Computed values

According to DFT-r2SCAN, B2Cs2HfO9W [Pna21, #33] has a formation energy per atom of -2.73 eV atom⁻¹.
According to DFT-r2SCAN, CaIn2Rh [Cmcm, #63] has a bulk modulus of 71 GPa.
According to DFT-r2SCAN, the (211) surface plane of Fe2Pd [Fd-3m, #227] has a surface energy of 2.07 J m-2.
At the DFT-r2SCAN level, B4GeNTi4 [R-3m, #166] shows a r2SCAN square-wire resistivity ρ (w = 8 nm, T = 300 K) of 42.0 μΩ-cm.
In the lab, Fe3Sn2 (R-3m) shows an ordered moment of 2.1 μB (single crystal, for Fe, 5 K, saturation magnetization per Fe) and a net moment of 1.26 μB/atom (roughly, at 5 K, by magnetometry, on a single crystal). According to DFT-r2SCAN, kagome Fe3Sn2 has a largest atomic magnetic moment of 2.64 μB, a magnetization of 1.04 T, an absolute DOS spin polarization at E_F of 23 % and a ferromagnetic stabilization energy relative to the lowest competing magnetic order of 10 meV per magnetic atom.
At the DFT-r2SCAN level, LaBO3 [Pmma] shows a bulk modulus of 112 GPa.
At the r2SCAN+rVV10 level, CdCs2GeSe4 [C2/c, #15] shows a LTC in the direction of easiest heat flow at room temperature from the phonon Boltzmann equation at the r2SCAN level of 0.36 W/(m K).
At the DFT-HSE06 level, AgCdCuSiTe4 [I-4, #82] shows a computed energy gap of 1.17 eV.
According to r2SCAN, for the best-conducting or the mean polarisation, Mg8Pd9Sn8 [F-43m, #216] has a lowest plasmon energy for the most conductive or the average polarisation of 2.71 eV.
At the perturbation theory (r2SCAN) level, LaN4NaZr2 [R-3m, #166] (temperature: 300, bands: hse06, carriers: electrons, doping: 19) shows an ε_∞ (AMSET input) of 8.0.
Experiment gives KFeS2 (C2/c) a density of 2.563 g/cm³. According to DFT-r2SCAN, potassium dithioferrate (KFeS2) [P21/c, #14] has a crystal density of 2.60 g cm⁻³ and a cohesive energy of 3.88 eV atom⁻¹.
According to DFT-HSE06, CaO2V [R-3m, #166] has a computed energy gap of 3.28 eV.
At the r2SCAN's bands fitted to HSE06's (with spin-orbit coupling) level, BaBi4Cu3LaTh [Cc, #9] (temperature: 300, bands: hse06, carriers: holes, doping: 19) shows a HSE06 band gap of the underlying bands, including spin–orbit coupling of 0.34 eV.
According to DFT-r2SCAN, ScSeSi [P4/nmm, #129] has a crystal density of 4.47 g cm⁻³, a formation energy ΔE_cp relative to the most competing phases of 164 meV per atom, a cohesive energy of 4.87 eV atom⁻¹ and a Fermi-level density of states of 0.35 per eV per atom.
According to r2SCAN with the coupling to phonons, NaLiC12 [Pmmm] (spin-orbit: if heavy) has a linear specific heat coefficient γ_el (r2SCAN, incl. any SOC correction) of 8.81 mJ/(mol K²).
According to strained cells' stresses (r2SCAN+rVV10), Ba4Bi2Te [I-42d, #122] (temperature: 900, bands: hse06, carriers: electrons, doping: 19) has a longitudinal modulus C_L as entered in AMSET of 53 GPa.
According to DFT-HSE06, rhombohedral potassium niobate [R3m, #160] has a computed smallest direct band-gap energy E_g,dir of 4.63 eV.
At the Boltzmann transport with scattering in proportion to the density of states (r2SCAN's bands fitted to HSE06's, with spin-orbit coupling) level, tetragonal indium monotelluride shows a S (undoped, T = 300 K, τ⁻¹ ∝ DOS) of 62 μV/K, an n-type Seebeck coefficient S (n = 10²⁰ cm⁻³, T = 300 K, scattering rate ∝ DOS) of -61 μV/K and a Seebeck coefficient α at room temperature for 10²⁰ cm⁻³ hole doping with relaxation time τ ∝ 1/DOS of 28 μV/K.
At the DFT-r2SCAN level, Cu2HgSnSe2S2 [C2] shows a formation energy per atom of -0.36 eV atom⁻¹.
At the DFT-r2SCAN level, AlZr6N8 [P3m1] shows a mean atomic volume of 12.1 Å³ per atom.
According to DFT-r2SCAN, NRhV3 [Pm-3m, #221] has a mean atomic volume of 11.9 Å³ per atom.
According to G0W0 with spin-orbit coupling, C4GeSi3 [Pmn21, #31] has a computed energy gap of 3.53 eV.
According to DFT-r2SCAN, InO12Rh4Y3 [Pm, #6] has a computed smallest direct band-gap energy E_g,dir of 1.28 eV.
At the DFT-HSE06 level, Cu3Ga3Hg2Si4Te16 [P-4, #81] shows a mean atomic volume of 31.1 Å³ per atom.
At the DFT-r2SCAN level, the (10-14) surface plane of BMoO3 [R-3c, #167] shows a valence band maximum below the vacuum level of 4.62 eV.
At the r2SCAN+D4 level, the (001) surface of ZrTe3 [Cmcm] shows a surface energy of 0.12 J m-2.
According to DFT-r2SCAN, LiCu2VSe4 [P-42m] has a net spin moment of 0.00 Bohr magnetons per atom.
According to r2SCAN+rVV10, CsRbMgCd2Te4 [Ima2] has a formation energy per atom of -0.96 eV atom⁻¹.
At the r2SCAN+U level, CrCsO8TiV2 [Cm, #8] (remark: the magnetic order is undecided) shows a net spin moment of 0.38 Bohr magnetons per atom.
According to DFT-r2SCAN, the (201) surface plane of B4NiV4 [C2/m, #12] (no spin) has a work function Φ of 4.40 eV.
According to Boltzmann equation in the hybrid HSE06, Cu3O19Ta7 [C2, #5] (temperature: 300) has an orientation-averaged phonon thermal conductivity at room temperature calculated with the HSE06 hybrid functional of 2.84 W/(m K), a lattice contribution to the thermal conductivity at room temperature, minimized over direction (Boltzmann equation, HSE06 hybrid functional) of 2.59 W/(m K), an anisotropy factor κ_lat(max)/κ_lat(min) at room temperature from the BTE with the HSE06 hybrid functional of 1.26, a mean phonon Γ/ω (HSE06, 300 K) of 2.9 % and a coherence fraction κ_C/κ_L at room temperature (HSE06, BTE) of 29.60 %.
At the r2SCAN+rVV10 level, the (112) surface plane of Be2SeTe [P-4m2, #115] shows a surface energy of 0.58 J m-2.